GaNi$_3$Dy$_4$ [No. 25], (001) face by r2SCAN → CO adsorption energy (r2SCAN) -2.30 eV
KAg2PS4 [I-42m] by r2SCAN → volume per atom 22.7 Å3/atom; vs lab value: volume 22.56 Å³/atom (diffraction)
MoZn$_3$N$_4$ [No. 31] by evGW0 → calculated bandgap energy 3.55 eV
IrNiCa$_2$O$_6$ [No. 14] by r2SCAN → net magnetic moment μ 0.00 μB/atom